Computed values

rock-salt NZr by PBEsol → bulk modulus 270 GPa [observed: bulk modulus 216 GPa (single crystal, from measured single-crystal elastic constants)]
A15 PtTi3 by PBEsol → bulk modulus 172 GPa
hexagonal N3Nb2Ti in P-6m2 by PET-OMAD-S (machine-learned potential) → bulk modulus 282 GPa
hexagonal CdMg5 in P-62m by RPBE → bulk modulus 38 GPa